Computed values

formula	space group	case	theory	remark	result	observed
gallium antimonate	C2/m	-	SevenNet-l3i5 (machine-learned potential)	-	volume per atom 12.9 Å³ per atom	-
Cd1 Rh2 Zn1	Fm$\bar{3}$m	-	PBEsol	-	volume per atom 14.6 Å³ per atom	-
C3 Si5	R3m	-1% uniaxial strain along [0001]	Tersoff (force field)	without LO-TO splitting	highest-frequency Γ mode without LO–TO splitting 1189 cm⁻¹	-
Cu2InAlSe4	I-4	+1.5% biaxial strain in the (001) plane	PBEsol	without LO-TO splitting	highest-frequency Γ mode without LO–TO splitting 335 cm⁻¹	-
Al2 N2 Nb1 Ti3	P3m1	-	PBEsol	-	lowest zone-center optical phonon frequency (negative if imaginary) 97.94 cm⁻¹; ρ$_{ph}$(300 K) in the ab plane 20.14 μΩ cm; phonon resistivity ρ$_{ph}$ parallel to c at T = 300 K 66.45 μΩ cm; e-ph coupling constant 0.320; electron MFP at 300 K 6.161 nm	-
Cs1 La2 O4 Rb1	P$\bar{6}$m2	-	TM	-	CBM effective mass 0.63 mₑ	-
gallium sesquisulfide	Imm2	+1% biaxial strain in the (001) plane	LDA	-	strain energy 0.818 meV per atom; average of the two in-plane principal stresses (tension taken as positive) 0.792 GPa	-
Föppl-structure dilithium peroxide	-	-0.8% biaxial strain in the (10-10) plane	PBEsol	without LO-TO splitting	highest-frequency Γ mode without LO–TO splitting 831 cm⁻¹	unstrained LiO (P63/mmc): highest zone-centre phonon = 790 cm⁻¹ (powder, Raman)
HgCdSe2	Cm	-	Stillinger-Weber (force field)	without LO-TO splitting	highest-frequency Γ mode without LO–TO splitting 247 cm⁻¹	-
Li1 S2 Sm1	R$\bar{3}$m	+3.38% shear strain between [0001] and [11-20]	PBEsol	-	N(E) within ~0.2 eV of E$_F$ 2.211 states/eV per atom; ⟨v$_F$⟩ 0.550 10⁵ m/s; spin polarisation in the vicinity of the Fermi level 100 %; largest atomic spin magnetic moment 5.213 μ_B; strain energy 1.512 meV per atom; shear stress τ 0.710 GPa	-
C49 titanium disilicide	Cmcm	+4.5% uniaxial strain along [001]	r2SCAN+D3(BJ)-ATM	-	N(E) within ~0.2 eV of E$_F$ 0.258 states/eV per atom; strain energy 24.09 meV per atom; uniaxial stress (tension positive) 12.07 GPa	-
Cs1 F5 K3 Rb1	Cm	-	r2SCAN	-	calculated energy band gap 6.53 eV	-
Hg1 K2 Se4 Si1	I$\bar{4}$2m	-	vdW-DF2	-	bulk modulus 22 GPa	-
Al2 As3 Ga3 Sb2	Cm	-	r2SCAN	-	theoretical density 4.829 g cm⁻³; average nearest-neighbor distance 2.495 Å; lattice parameter a 13.75 Å; lattice parameter b 4.148 Å; c lattice constant 10.14 Å; conventional unit-cell parameter β 119.6 degrees	-
Cd3SbBrCl2	Pm	-	PBEsol+D3(BJ)	-	hole effective mass (harmonic mean over directions) 0.189 mₑ	-
Hf1 Mo1 Ti1 Zn1	F$\bar{4}$3m	-	MS1	-	volume per atom 16.7 Å³ per atom	-
Cs4InF5	I4	-	PET-MAD-S 1.6 (machine-learned potential)	-	lowest zone-center optical phonon frequency (negative if imaginary) -86.25 cm⁻¹	-
Ir1 Sr2	Fm$\bar{3}$m	-	MACE-MPA-0 (machine-learned potential)	-	E$_f$ -0.13 eV/atom	-
iron digermanide	I4/mcm	-	r2SCAN	without LO-TO splitting	highest-frequency Γ mode without LO–TO splitting 308 cm⁻¹	-
Ag1 Pd2 V1	P4/mmm	-	PBEsol	-	E$_f$ -0.19 eV/atom	-
Cu1 Ru4 Ta3	Pmmm	+1.5% uniaxial strain along [001]	r2SCAN+SOC	-	volume per atom 15.1 Å³ per atom	-
Au1 In3 Ni4	P4/mmm	-	LDA	-	N(E) within ~0.2 eV of E$_F$ 0.531 states/eV per atom	-
Na2 O5 Sn2	C2/m	-	MACE-MPA-0 (machine-learned potential)	-	G$_{VRH}$ 23.45 GPa; modulus of elasticity (Hill average) 61.59 GPa; Poisson's ratio ν$_H$ in the Hill approximation 0.313; polycrystalline longitudinal sound velocity 4.657 km s⁻¹; transverse elastic wave velocity in the polycrystal 2.429 km s⁻¹; Debye temperature (elastic) 315.5 K	-
SiSSe	Cmmm	at 8 GPa	r2SCAN+D3(BJ)	doubtful	mean phonon thermal conductivity κ$_{ph}$ at a temperature of 300 K 13.58 W/mK; average κ$_L$ at 300 K (isotopically pure) 14.44 W/mK	-
TiNiGa	P-62m	-	MACE-MPA-0 (machine-learned potential)	-	lowest zone-center optical phonon frequency (negative if imaginary) 115.4 cm⁻¹	-
C3 Ge1 Si1	Cm	-	HSE06	-	maximum zone-centre phonon frequency ω$_{max}$ of the modelled cell 983.2 cm⁻¹	-
Au1 La1 Ni1 Zn1	R3m	-	PBEsol	-	E$_f$ -0.46 eV/atom	-
RaTe3	P-421m	-	PBEsol	doubtful	mean electronic dielectric constant ε$_∞$ 16.82; isotropically averaged refractive index n(λ → ∞) 4.102	-
MgScAlO4	Imma	-	PET-MAD-S 1.6 (machine-learned potential)	-	MgAl$_2$O$_4$–MgSc$_2$O$_4$ mixing energy (Fd$\bar{3}$m endmembers as reference) 52.06 meV per atom	-
In4PAsSb2	Amm2	-	PET-MAD-S 1.6 (machine-learned potential)	-	volume per atom 30.8 Å³ per atom	-
ZrW2O8	P-3m1	-	HSE06+D3	-	theoretical density 5.261 g cm⁻³; average nearest-neighbor distance 1.792 Å; lattice parameter a 5.882 Å; c lattice constant 6.184 Å; mean bond length between the Zr site and its 6 nearest neighbours 2.073 Å	ZrW2O8 (P213): density = 5.08 g/cm³
MgTi2Pd3	P4/mmm	-	PBEsol	-	E$_f$ -0.60 eV/atom	-